Calculated properties

BrCsF₄ in Immm, Va_Cs⁰ defect, periodic cell with 24 atoms; DFT-PBEsol; mean outward shift of the defect site's first shell of neighbours 0.111 Å; largest shift of a host atom 0.228 Å
ordered Cd₀.₅Zn₀.₅S in P3m1, (112̄0) facet, 7.9 Å thick layer; DFT-PBEsol; surface energy 0.37 J/m²
MoN₂Ta in P3̄m1, (101̄0) facet, 7.5 Å thick layer; DFT-PBE; work function 4.42 eV
O₆TeTl₆ in R3̄, (0001) facet, 3.7 Å thick layer; DFT-PBE; ionization potential 5.25 eV
N₅Sc₄Y in C2/m, Va_Sc⁰ defect (site 1 of 2), periodic cell with 30 atoms; DFT (LDA) (remark: doubtful); net spin moment of the cell 0.959 μB
marcasite FeS₂, (001) facet, 6.8 Å thick layer; DFT-PBE (remark: doubtful); surface energy 1.33 J/m²
Ga2AlSbAs2 in C2; DFT-PBEsol; volume 24.6 Å³ per atom
Au; RPBE; density of states within about 0.4 eV of the Fermi level 0.283 states/eV per atom; Drude plasma energy (mean over directions) 9.192 eV; resistivity times mean free path, ρλ (mean over directions) 8.385 10⁻¹⁶ Ω m² [measured: plasma energy 9.03 eV (Drude fit by eye to infrared optical constants)]
1T-PtSe2 in P-3m1, Bi substituting for Se, 1 in 18; PET-OMat-S (machine-learned potential) (remark: doubtful: it includes the strain energy of another functional's geometry); substitution energy 0.15 eV
ordered InSe₀.₅S₀.₅ in P6₃mc, sheet, 1 monolayer; DFT-r2SCAN; theoretical smallest direct gap 2.211 eV
ReCoB in Pnma; DFT-PBEsol; energy of formation -0.34 eV per atom
ordered TaW₀.₅Mo₀.₅Al₆ in Pmmm; DFT-PBEsol (remark: doubtful); density of states within about 0.4 eV of the Fermi level 0.377 states/eV per atom
Al4P2AsSb in R3m, (11-20) surface, 10.1 Å film; revTPSS; electron affinity 4.55 eV
MoN₂Nb in P6̄m2, Ta_Nb defect, 1-in-8 replacement; r2SCAN+SOC (remark: doubtful: it includes the strain energy of another functional's geometry); substitution energy 0.04 eV
ordered Si₀.₇₅Ge₀.₂₅ in Imm2, (010) facet, H-terminated 19.3 Å slab; DFT-PBE; theoretical band gap 0.45 eV
ordered Mg₁.₅Cd₀.₅H₃F in Amm2; PBE+D3(BJ); hole mass (harmonic mean over directions) 0.913 m_e